First-principles data

## GaAsO4 (F-43m)
PET-OMAD-S (machine-learned potential) results
bulk modulus K: 99 GPa

## TiVSn2O8 (No. 71)
DFT (r2SCAN) results
remark: doubtful: the cell and its end members may not have kept one structure
mixing energy relative to VSnO4 and TiSnO4 in the Cmmm structure: 6.297 meV/atom

## GaAl2N3 (I-4m2), +0.8% uniaxial strain along [100]
PET-OMat-S (machine-learned potential) results
cell volume per atom: 11 Å³/atom

## ScNiMg (No. 189)
PET-OMat-S (machine-learned potential) results
second-order elastic constant C44: 40.72 GPa
Poisson's ratio νH in the Hill approximation: 0.375
aggregate compressional wave velocity VP: 5.136 km/s
transverse sound velocity vt of the polycrystalline aggregate: 2.297 km/s
Debye temperature (elastic): 296.3 K

## AuZn (No. 198)
DFT (LDA) results
calculated band gap: 0.0 eV
lab value: AuZn (CsCl type, Pm-3m): band gap = 0 eV (a metal, no gap)

## ZrTiAgIn (P4mm)
HSEsol results
density of states within about 0.2 eV of the Fermi energy: 0.757 states/eV per atom
⟨vF⟩: 3.247 10⁵ m/s

## TaTi3C4 (No. 221)
r2SCAN+SOC results
density of states within about 0.2 eV of the Fermi energy: 0.210 states/eV per atom

## Cu2MnSiSe4 (No. 121), +1.6% biaxial strain parallel to (001), zero out-of-plane strain
SevenNet-0 (machine-learned potential) results
E_strain: 4.479 meV/atom
⟨σ∥⟩ (tension positive): 1.974 GPa

## YScCuNi (No. 216)
PBEsol+DMFT results
calculated band gap: 0.0 eV

## V2GaC (No. 160)
DFT-PBEsol results
density of states within about 0.2 eV of the Fermi energy: 0.518 states/eV per atom
⟨vF⟩: 3.263 10⁵ m/s
Hill shear modulus: 136.5 GPa
Hill-averaged Young's modulus: 330.2 GPa
second-order elastic constant C11: 367.1 GPa
second-order elastic constant C12: 82.86 GPa

## TaWMo3 (No. 107)
MS1 results
calculated band gap: 0.0 eV

## anticotunnite Li2S, -1.5% biaxial strain parallel to (100)
DFT-PBEsol results
cell volume per atom: 14 Å³/atom
lab value: unstrained Li2S (Fm-3m): volume = 15.62 Å³/atom (diffraction)